First-principles data

PBEsol predicts that HfIrAl2 in Cmcm has a V/N of 16.6 Å³/atom.

PBEsol predicts that the AlCu2Zr5 (100) surface in I4/mmm, No. 139 (slab thickness = 10.7 Å) has an E_surf of 1.80 J m⁻².

r²SCAN gives a sheet of Ga6Te5Se (remark: doubtful) an EA of 3.51 eV.

r²SCAN predicts that the (101) surface of Y3RuAu2 in P4/mmm (9.9 Å film) has an E_surf of 1.44 J m⁻².

HSE12s gives the alpha-O2Pb (010) surface in Pbcn, No. 60 (slab thickness = 11.9 Å) a calculated energy band gap of 1.28 eV. Measurements on bulk O2Pb (β, P42/mnm) find an optical gap of 1.7 eV.

optB88-vdW gives Zr-site Mo (Mo(Zr)) in Cu5Zr in P6/mmm, No. 191 (1 out of 6) a density of states N(E) averaged over approximately E_F ± 0.4 eV of 0.697 states/eV per atom.

PBEsol gives a film with its surfaces parallel to the (010) planes of C3Si2W (roughly 14 angstroms thick, using the ordered phase's crystallographic axes, outermost carbon atoms replaced by germanium) a mean nearest-neighbour distance of 1.965 Å, a thickness between the outermost atoms of 15.05 Å and a shortest interatomic distance between a substituted site and the remainder of the film of 2.452 Å.

r²SCAN gives B2 ScRu in Pm-3m a unit-cell edge length a of 3.199 Å. When ScRu (Pm-3m) is measured, a = 3.203 Å (diffraction).